DFT results

We ran HSE03 on ScCu2GaO4 in P-3m1, No. 164 (lattice parameters set to ScCu2InO4 values) and found that its theoretical energy gap is 1.86 eV.
When wurtzite cadmium telluride in P63mc, No. 186 (+1.5% strain applied along the [1-100] axis) is calculated with GGA-PBE, the strain energy is 0.975 meV/atom and the applied uniaxial stress (σ > 0 for tension) is 0.577 GPa.
When Sc3NiC4 in Immm, No. 71 is calculated with GGA-PBEsol, the mean atomic volume is 10.8 Å^3/atom.
We ran PBE+D3 on In3AlP4 in Cm and found that its theoretical minimum vertical band gap is 1.082 eV. Experiment gives In3AlP4 (alloy, P63mc) a band gap of 2.05 eV (nanostructure, 300 K, cathodoluminescence).